DFT results

PBE+D3(BJ) gives Au1 S2 Sb1 [P4mm, #99] (-1.2% uniaxial strain along [110]) a calculated band gap of 0.00 eV.

GGA-PBEsol gives Ge1 Hg1 O3 [R32, #155] (at 6 GPa) a volume of 11.4 Å³ per atom.

PET-OMAD-S (machine-learned potential) predicts that Au2 O3 [Fdd2, #43] has a volume of 13.0 Å³ per atom. Experimentally, it has a volume of 12.95 Å³/atom (diffraction).

GGA-PBE gives Ga1 La1 O4 Sr1 [I4mm, #107] an electron effective mass of 0.69 electron masses.

GGA-PBE gives O2 Sn1 Zn1 [P3m1, #156] a formation energy of -1.12 eV per atom.

PBE0@PBE gives Cd1 Hg2 S3 [C2, #5] a calculated band gap of 2.72 eV.

GGA-PBEsol predicts that O6 Si2 Ti1 [C222, #21] (at 6 GPa) has a longest distance from Si to its first shell of neighbours of 1.612 Å and a change in volume of -5.168 %.

PBE0@PBE gives ordered Hf0.5Zr0.5O2 [Cmmm, #65] (-3% biaxial strain in the (001) plane) a calculated smallest direct gap of 6.555 eV.

GGA-PBE gives 2H-AgGaO2 [P6_3/mmc, #194] (-1.2% biaxial strain in the (0001) plane) an energy relative to the unstrained cell of 3.453 meV/atom and a mean in-plane stress, positive in tension of -3.475 GPa.

GGA-PBEsol gives Ge1 Mo1 Pt1 [I4mm, #107] a formation energy of -0.13 eV per atom.

GGA-PBEsol predicts that Mn1 Zn1 [Pm-3m, #221] has a density of states within about 0.2 eV of the Fermi level of 0.511 states/eV per atom, a mean Fermi velocity of 3.078 10⁵ m/s, a spin polarisation near the Fermi level of -49.77 %, an elastic constant C12 of 129.4 GPa, an elastic constant C44 of 122.5 GPa and a largest spin moment on one atom of 2.798 μB. As measured, Mn0.50Zn0.50 (alloy, β1, CsCl type, Pm-3m) has an ordered moment of 3.4 μB (for Mn, canted, total Mn moment, neutron diffraction).

GGA-PBEsol predicts that Ge2 Mg1 N4 Sn1 [Cm, #8] (+1.2% biaxial strain in the (001) plane) (remark: doubtful: the k-points may have missed a band edge, or a crossing of bands) has an electron effective mass of 0.58 electron masses.

MEAM (force field) predicts that 24R-SiC (+2.4% shear strain between [0001] and [1-100]) has an energy relative to the unstrained cell of 2.131 meV/atom and a shear stress of 2.756 GPa.

DFT-LDA predicts that wurtzite InP [P6_3mc, #186] has a volume of 24.6 Å³ per atom. In the lab, InP (F-43m) shows a volume of 25.27 Å³/atom (diffraction).

vdW-DF-C09 gives Al2 Co1 Ni1 [P4/mmm, #123] (remark: doubtful: it includes the strain energy of another functional's geometry) a formation energy of -0.61 eV per atom.

GGA-PBE gives layered LiNiO2 [R-3m, #166] (+1.5% biaxial strain in the (0001) plane) a lattice constant a of 2.940 Å, a lattice constant c of 14.06 Å, a density of 4.621 g/cm³, a mean distance to the nearest neighbour of 2.025 Å, a shortest distance from O to its first shell of neighbours of 1.984 Å and a longest distance from O to its first shell of neighbours of 2.148 Å. Experimentally, unstrained LiNiO2 (R-3m) has a density of 4.8 g/cm³. Experimentally, unstrained LiNiO2 (layered R-3m) has a = 2.878, c = 14.206 Å (powder, hexagonal setting, XRD Rietveld refinement).

HSE gives a 2D sheet of Sc2 Se1 Te2 a calculated smallest direct gap of 1.867 eV.

GGA-PBE gives K1 La1 O6 Ti2 [Pmm2, #25] a lattice constant a of 3.926 Å, a lattice constant b of 7.856 Å, a lattice constant c of 4.001 Å, a density of 4.975 g/cm³, a mean distance to the nearest neighbour of 2.066 Å and a shortest distance from Ti to its first shell of neighbours of 1.859 Å.

SevenNet-0+D3(BJ) (machine-learned potential) gives Al2 Hf1 O6 Pb1 [P4/mmm, #123] a volume of 10.2 Å³ per atom.

GGA-PBEsol predicts that Ce2TeS [P4/mmm] (+1% biaxial strain in the (100) plane, other dimensions held) has a mean distance to the nearest neighbour of 2.994 Å, a shortest distance from S to its first shell of neighbours of 2.994 Å and a longest distance from S to its first shell of neighbours of 3.013 Å.

GGA-PBE predicts that CsCl-type NiAl has a bulk modulus of 159 GPa. Measurements on it find a bulk modulus of 158 GPa.

rSCAN predicts that C15 CaAl2 (remark: doubtful: it includes the strain energy of another functional's geometry) has a formation energy of -0.38 eV per atom. In the lab, it shows a formation enthalpy of -100 kJ/mol.

DFT-LDA predicts that Ti5CN4 [C2/m] (-1% biaxial strain in the (001) plane) has a density of states within about 0.2 eV of the Fermi level of 0.340 states/eV per atom.

r2SCAN+rVV10 predicts that C2 Sb1 V1 [R3m, #160] (remark: without LO-TO splitting) has a highest zone-center phonon of 733 cm⁻¹.